Calculated properties

Formula & Symmetry & Case & Functional & Remark & Result & expt. \\
\hline
Mg6SnO8 & Fm-3m & electrons & r²SCAN+SOC & - & thermoelectric power at 900 K and a carrier density of 1e+18 cm⁻³ -507 μV/K; thermoelectric power at 900 K and a carrier density of 1e+19 cm⁻³ -311 μV/K; thermoelectric power at 900 K and a carrier density of 1e+20 cm⁻³ -135 μV/K & - \\
orthorhombic Ag$_{2}$S$_{3}$ & Fdd2, orthorhombic & - & r²SCAN+SOC & The undoped crystal's own electrons and holes change the coefficient by 10 μV/K or more up to 10¹⁸ per cm³ at 900 K, and the second set's often at heavier doping and lower temperature too. Those values hang on the gap, and on giving electrons and holes the same relaxation time. r2SCAN usually makes a gap too narrow. HSE06 gives these bands a gap of 1.71 eV & Seebeck coefficient S (undoped, DOS scattering, 600 K) 612 μV/K; Seebeck coefficient S (undoped, DOS scattering, 900 K) 477 μV/K & - \\
Cu2CdSiTe2S2 & C2 & holes & r²SCAN+SOC & The undoped crystal's own electrons and holes change the coefficient by 10 μV/K or more up to 10¹⁸ per cm³ at 900 K, and the second set's often at heavier doping and lower temperature too. Those values hang on the gap, and on giving electrons and holes the same relaxation time. r2SCAN usually makes a gap too narrow. HSE06 gives these bands a gap of 1.55 eV & peak thermoelectric power factor per relaxation time at room temperature for a thermopower magnitude of 100 μV/K or more 9.8 ×10¹⁰ W/(m K² s) & - \\
orthorhombic ZrP$_{2}$O$_{7}$ & Pnnm, orthorhombic & - & DFT (r2SCAN) & - & average volume per atom 15.7 Å^3/atom & ZrP2O7 (Pbca): volume 14.01 Å³/atom (diffraction) \\